{"formula": "rhombohedral Be₅O₄S", "sg": "R3m", "xc": "HSE", "theoretical widest DOS gap near the Fermi level E_F [eV]": 1.823, "theoretical E_gap (HOMO-LUMO) [eV]": 1.823}
{"formula": "Hf₃S₅Te", "case": "two-dimensional (2D) nanosheet", "xc": "RPBE", "theoretical widest DOS gap near the Fermi level E_F [eV]": 0.204, "theoretical E_gap (HOMO-LUMO) [eV]": 0.204}
{"formula": "triclinic Ga₃Al₃As₂Sb₄", "sg": "P1", "xc": "r²SCAN", "theoretical widest DOS gap near the Fermi level E_F [eV]": 0.755, "theoretical E_gap (HOMO-LUMO) [eV]": 0.755}
{"formula": "rhombohedral Mg₂Zn₃S₄Se", "sg": "R3m", "case": "neutral Zn vacancy (site 3 of 3), periodic cell with 40 atoms", "xc": "GGA-PBEsol", "remark": "doubtful: the moment doesn't fit the electron count, so bands are partly filled on this k-mesh", "theoretical widest DOS gap near the Fermi level E_F [eV]": 1.805, "theoretical E_gap (HOMO-LUMO) [eV]": 0.000}
{"formula": "MnBr₂", "case": "Li-for-Mn substitution in a sheet, 25% Li substitution", "xc": "GGA-PBE", "theoretical widest DOS gap near the Fermi level E_F [eV]": 1.256, "theoretical E_gap (HOMO-LUMO) [eV]": 0.000}
{"formula": "HfO2", "sg": "P42/nmc", "case": "Si substituting for Hf, under +3% of biaxial strain in the (001) plane, 25% Si", "xc": "GGA-PBEsol", "theoretical widest DOS gap near the Fermi level E_F [eV]": 3.756, "theoretical E_gap (HOMO-LUMO) [eV]": 3.756, "measured": "undoped HfO2 (monoclinic, P21/c): band gap = 5.7 eV"}
{"formula": "rhombohedral MgCdSe₂", "sg": "R3m", "xc": "r²SCAN", "theoretical widest DOS gap near the Fermi level E_F [eV]": 1.863, "theoretical E_gap (HOMO-LUMO) [eV]": 1.863}
{"formula": "trigonal Mo₄S₃Se₅", "sg": "P3m1", "xc": "r2SCAN+D3(BJ)", "theoretical widest DOS gap near the Fermi level E_F [eV]": 0.284, "theoretical E_gap (HOMO-LUMO) [eV]": 0.284}
{"formula": "trigonal Zn₂SSe", "sg": "P3m1", "case": "neutral Zn self-interstitial, periodic cell with 36 atoms", "xc": "HSE", "theoretical widest DOS gap near the Fermi level E_F [eV]": 1.499, "theoretical E_gap (HOMO-LUMO) [eV]": 1.038}
{"formula": "BaSrZr2O6", "sg": "I-42m", "case": "Ta substituting for Zr, 1 in 8", "xc": "LDA", "theoretical widest DOS gap near the Fermi level E_F [eV]": 3.318, "theoretical E_gap (HOMO-LUMO) [eV]": 0.000}
{"formula": "trigonal ZrSnSe₄", "sg": "P3̄m1", "xc": "LAK", "theoretical widest DOS gap near the Fermi level E_F [eV]": 0.829, "theoretical E_gap (HOMO-LUMO) [eV]": 0.829}
{"formula": "rhombohedral NaLiTa₂O₆", "sg": "R3", "case": "neutral He interstitial, periodic cell with 40 atoms", "xc": "HSE06@PBE", "theoretical widest DOS gap near the Fermi level E_F [eV]": 6.365, "theoretical E_gap (HOMO-LUMO) [eV]": 6.365}
{"formula": "rhombohedral InAlS₃", "sg": "R3c", "xc": "HSE", "theoretical widest DOS gap near the Fermi level E_F [eV]": 2.406, "theoretical E_gap (HOMO-LUMO) [eV]": 2.406}
{"formula": "trigonal AlBN₂", "sg": "P3m1", "xc": "HSEsol", "theoretical widest DOS gap near the Fermi level E_F [eV]": 4.792, "theoretical E_gap (HOMO-LUMO) [eV]": 4.792}
{"formula": "orthorhombic BiNbO₄", "sg": "Pnna", "case": "Cl-for-O substitution (2-fold site), 1 of 32 replaced", "xc": "HSE", "theoretical widest DOS gap near the Fermi level E_F [eV]": 3.272, "theoretical E_gap (HOMO-LUMO) [eV]": 0.799, "total spin moment per cell [μB]": 1, "maximum atom-resolved spin moment [μB]": 0.218, "measured": "BiNbO4 (Pnna): optical gap = 3.08 eV (at an unstated temperature, by diffuse reflectance, on a polycrystal)"}
{"formula": "rhombohedral Mg₄ZnO₅", "sg": "R3̄m", "xc": "GGA-PBEsol", "theoretical widest DOS gap near the Fermi level E_F [eV]": 3.138, "theoretical E_gap (HOMO-LUMO) [eV]": 3.138}
{"formula": "hexagonal InGaS₂", "sg": "P6̄m2", "case": "Mg-for-In substitution, 1 of 8 replaced", "xc": "PBE0", "theoretical widest DOS gap near the Fermi level E_F [eV]": 1.541, "theoretical E_gap (HOMO-LUMO) [eV]": 0.000}
{"formula": "trigonal In₃GaN₄", "sg": "P3m1", "case": "neutral N vacancy (site 2 of 4), periodic cell with 32 atoms", "xc": "GGA-PBE", "theoretical widest DOS gap near the Fermi level E_F [eV]": 0.649, "theoretical E_gap (HOMO-LUMO) [eV]": 0.000}
{"formula": "trigonal Cd₂HgS₂Se", "sg": "P3m1", "case": "at a (0001) biaxial strain of +1.6%, indices referred to the ordered structure's axes", "xc": "HSE", "theoretical widest DOS gap near the Fermi level E_F [eV]": 0.873, "theoretical E_gap (HOMO-LUMO) [eV]": 0.873}
{"formula": "tetragonal GeSi₅N₈", "sg": "I4̄", "xc": "GGA-PBE", "theoretical widest DOS gap near the Fermi level E_F [eV]": 3.844, "theoretical E_gap (HOMO-LUMO) [eV]": 3.844}
{"formula": "CdHgSe2", "sg": "P1", "case": "neutral O interstitial, 24-atom cell", "xc": "PBEsol0", "theoretical widest DOS gap near the Fermi level E_F [eV]": 1.293, "theoretical E_gap (HOMO-LUMO) [eV]": 1.293}
{"formula": "tetragonal MgZnCl₄", "sg": "P4̄m2", "xc": "PBE0@PBE", "theoretical widest DOS gap near the Fermi level E_F [eV]": 6.444, "theoretical E_gap (HOMO-LUMO) [eV]": 6.444}
{"formula": "hexagonal Ge₃Si₃N₈", "sg": "P6̄", "case": "Ga-for-Ge substitution, 1 of 6 replaced", "xc": "HSE", "remark": "doubtful: the moment doesn't fit the electron count, so bands are partly filled on this k-mesh", "theoretical widest DOS gap near the Fermi level E_F [eV]": 3.686, "theoretical E_gap (HOMO-LUMO) [eV]": 0.000, "total spin moment per cell [μB]": 0.500, "maximum atom-resolved spin moment [μB]": 0.255}
{"formula": "rhombohedral MgZn₄O₅", "sg": "R3̄m", "xc": "HSEsol", "theoretical widest DOS gap near the Fermi level E_F [eV]": 3.103, "theoretical E_gap (HOMO-LUMO) [eV]": 3.103, "measured": "Zn0.8Mg0.2O (alloy, wurtzite, P63mc): optical gap = 3.75 eV (film, 300 K, nominal composition, Mg fraction 0.1725 by EDX, Tauc plot of absorption)"}